{"compound": "HfNS", "space_group": "P-3m1, no. 164", "method": "r²SCAN", "total magnetic moment per atom [μB per atom]": 0.0}
{"compound": "Mn₄CuGe₃O₁₂", "space_group": "P1, no. 1", "method": "r²SCAN", "remark": "the magnetic order is undecided", "largest site-resolved magnetic moment [μB]": 4.06, "volume magnetization μ0M [T]": 0.16, "magnitude of the spin polarization at the Fermi level [%]": 6, "E(lowest non-FM order) − E(FM) [meV per magnetic atom]": -59}
{"compound": "Mo₁₃Ba₄O₁₄N₇", "space_group": "P4/mmm, no. 123", "method": "r²SCAN", "largest site-resolved magnetic moment [μB]": 0.94, "volume magnetization μ0M [T]": 0.01, "magnitude of the spin polarization at the Fermi level [%]": 1}
{"compound": "Nb₂LaCsO₇", "space_group": "P4/mmm, no. 123", "method": "r²SCAN", "ΔEf [eV atom⁻¹]": -3.1}
{"compound": "Na₂TeO₄ (sodium tellurate)", "space_group": "P2/c, no. 13", "method": "PBE", "theoretical bandgap [eV]": 1.9}
{"compound": "ScCo₃NiO₈", "space_group": "C2/m, no. 12", "method": "r2SCAN+U", "largest site-resolved magnetic moment [μB]": 1.70, "E(lowest non-FM order) − E(FM) [meV per magnetic atom]": -17}
{"compound": "CuPS", "space_group": "Pnma, no. 62", "method": "r²SCAN", "mean atomic volume [Å^3/atom]": 17}
{"compound": "MgBa₂B₆O₁₂", "space_group": "R-3m, no. 166", "experiment": "MgBa2B6O12 (R-3): optical gap = 6.97 eV (single crystal, UV transmission cut-off)", "method": "evGW0", "theoretical bandgap [eV]": 8.8}
{"compound": "Sr(IO3)2", "space_group": "P21", "experiment": "Sr(IO3)2 (P-1): density = 5.045 g/cm³ (288 K)", "method": "PBE", "calculated density [g/cm3]": 3.84, "ΔE vs. competing phases [meV per atom]": 24, "E_coh per atom [eV atom⁻¹]": 3.57}
{"compound": "LiNa₄F₅", "space_group": "I4/mmm, no. 139", "method": "r²SCAN", "theoretical bandgap [eV]": 7.3}
{"compound": "FeCuF₅", "space_group": "P-1, no. 2", "method": "PBE", "theoretical bandgap [eV]": 0.6}
{"compound": "AgBF₅", "space_group": "P4/n, no. 85", "method": "PBE", "largest site-resolved magnetic moment [μB]": 0.20, "volume magnetization μ0M [T]": 0.00, "E(lowest non-FM order) − E(FM) [meV per magnetic atom]": -7}